Computed values

compound, space group, method, remark, result, experimental value
HfPtAl, "P63/mmc, No. 194", r²SCAN, the magnetic order is undecided, maximum magnetic moment on an individual atom 0.12 μ_B; spontaneous magnetization 0.04 T; spin polarization ratio at the Fermi energy (absolute value) 25 %; energy of the lowest non-ferromagnetic order relative to the ferromagnetic state 4 meV per magnetic atom, -
K2CuFeF6, "Fm-3m, No. 225", r²SCAN, -, maximum magnetic moment on an individual atom 3.87 μ_B, -
VTc(SO4)3, "R3, No. 146", r²SCAN, -, maximum magnetic moment on an individual atom 1.86 μ_B; spontaneous magnetization 0.00 T; spin polarization ratio at the Fermi energy (absolute value) 100 %, -
Fe2Co3RuGe2, "P-4m2, No. 115", r²SCAN, -, maximum magnetic moment on an individual atom 3.12 μ_B; spontaneous magnetization 1.33 T; spin polarization ratio at the Fermi energy (absolute value) 100 %; energy of the lowest non-ferromagnetic order relative to the ferromagnetic state 230.5 meV per magnetic atom, -
LiMnAs, "P4/nmm, No. 129", HSE06, -, maximum magnetic moment on an individual atom 4.16 μ_B; spontaneous magnetization 0.00 T; energy of the lowest non-ferromagnetic order relative to the ferromagnetic state -417 meV per magnetic atom, "ordered moment 3.72 μB (tetragonal, antiferromagnetic, for Mn, 1.6 K, neutron powder diffraction)"
LiCrVF6, P321, r2SCAN+U, the magnetic order is undecided, maximum magnetic moment on an individual atom 2.48 μ_B; spontaneous magnetization 0.70 T; energy of the lowest non-ferromagnetic order relative to the ferromagnetic state 0.2 meV per magnetic atom, -
Ta2Co3Si, "P63/mmc, No. 194", r²SCAN, -, maximum magnetic moment on an individual atom 0.08 μ_B; spontaneous magnetization 0.06 T; spin polarization ratio at the Fermi energy (absolute value) 12 %; energy of the lowest non-ferromagnetic order relative to the ferromagnetic state 0.0 meV per magnetic atom, -
spinel Mn2CrO4, "Fd-3m, No. 227", r2SCAN+U, -, maximum magnetic moment on an individual atom 4.17 μ_B; spontaneous magnetization 0.30 T; energy of the lowest non-ferromagnetic order relative to the ferromagnetic state -23 meV per magnetic atom, Mn2CrO4 (spinel): saturation moment per atom 0.154 μB
LiTi2Tc, "P4/mmm, No. 123", r²SCAN, -, maximum magnetic moment on an individual atom 0.37 μ_B; spontaneous magnetization 0.19 T; spin polarization ratio at the Fermi energy (absolute value) 12 %, -
RbTiCl3, P63/mmc, r2SCAN+rVV10, -, maximum magnetic moment on an individual atom 1.33 μ_B; spontaneous magnetization 0.00 T, -
BaPbV2O6, "Pmm2, No. 25", r2SCAN+U, -, maximum magnetic moment on an individual atom 0.71 μ_B; spontaneous magnetization 0.00 T; energy of the lowest non-ferromagnetic order relative to the ferromagnetic state -32.7 meV per magnetic atom, -
CrHfF6, "I4/mmm, No. 139", r2SCAN+U+rVV10, -, maximum magnetic moment on an individual atom 3.16 μ_B; spontaneous magnetization 0.00 T; energy of the lowest non-ferromagnetic order relative to the ferromagnetic state -1 meV per magnetic atom, -
Ce3Si4, "Immm, No. 71", r²SCAN, the magnetic order is undecided, maximum magnetic moment on an individual atom 1.03 μ_B; spontaneous magnetization 0.14 T; spin polarization ratio at the Fermi energy (absolute value) 25 %, -
YTa4Fe8, "P6/mmm, No. 191", r²SCAN, the magnetic order is undecided, maximum magnetic moment on an individual atom 2.75 μ_B; spontaneous magnetization 0.00 T; spin polarization ratio at the Fermi energy (absolute value) 0.0 %; energy of the lowest non-ferromagnetic order relative to the ferromagnetic state -3 meV per magnetic atom, -
Li5Ti3O8, "F222, No. 22", r2SCAN+U, -, maximum magnetic moment on an individual atom 0.52 μ_B; energy of the lowest non-ferromagnetic order relative to the ferromagnetic state -7 meV per magnetic atom, -
KWF6, Imm2, r2SCAN+U, the magnetic order is undecided, maximum magnetic moment on an individual atom 0.42 μ_B; spontaneous magnetization 0.08 T; energy of the lowest non-ferromagnetic order relative to the ferromagnetic state 0.0 meV per magnetic atom, -
RbMn3AlO8, "R-3m, No. 166", r2SCAN+rVV10, the magnetic order is undecided, maximum magnetic moment on an individual atom 2.55 μ_B; spontaneous magnetization 0.56 T; energy of the lowest non-ferromagnetic order relative to the ferromagnetic state 0.0 meV per magnetic atom, -
BeCr2Se4, "Fd-3m, No. 227", r²SCAN, -, maximum magnetic moment on an individual atom 2.85 μ_B; spontaneous magnetization 0.00 T; energy of the lowest non-ferromagnetic order relative to the ferromagnetic state -6 meV per magnetic atom, -
iron(II) chloride (FeCl2), "Cmc21, No. 36", r2SCAN+U+rVV10, -, maximum magnetic moment on an individual atom 3.61 μ_B; spontaneous magnetization 0.72 T; energy of the lowest non-ferromagnetic order relative to the ferromagnetic state 3 meV per magnetic atom, "FeCl2 (hexagonal, R-3m): ordered moment 4.4 μB (for Fe, neutron diffraction); FeCl2 (phase not stated): saturation magnetisation 0.758 T (single crystal, along c, 1.3 K, field-induced saturation of a metamagnet)"
Mn3Si2O5(OH)4, "P31m, No. 157", r2SCAN+U+rVV10, -, maximum magnetic moment on an individual atom 4.19 μ_B, -
Fe12ZnN4, Im-3, r²SCAN, -, maximum magnetic moment on an individual atom 2.68 μ_B; spontaneous magnetization 0.73 T; spin polarization ratio at the Fermi energy (absolute value) 36 %; energy of the lowest non-ferromagnetic order relative to the ferromagnetic state -32 meV per magnetic atom, -
KSrFe2O6, "Fm-3m, No. 225", r²SCAN, -, maximum magnetic moment on an individual atom 2.97 μ_B; spontaneous magnetization 0.82 T; spin polarization ratio at the Fermi energy (absolute value) 45 %; energy of the lowest non-ferromagnetic order relative to the ferromagnetic state 81.1 meV per magnetic atom, -
VCr2GeB4, "Pmmm, No. 47", r²SCAN, -, maximum magnetic moment on an individual atom 0.56 μ_B; spontaneous magnetization 0.00 T; spin polarization ratio at the Fermi energy (absolute value) 0.0 %; energy of the lowest non-ferromagnetic order relative to the ferromagnetic state -3 meV per magnetic atom, -
U3As2N3, P3m1, r²SCAN, the magnetic order is undecided, maximum magnetic moment on an individual atom 1.14 μ_B; spontaneous magnetization 0.00 T; spin polarization ratio at the Fermi energy (absolute value) 0.0 %; energy of the lowest non-ferromagnetic order relative to the ferromagnetic state -2 meV per magnetic atom, -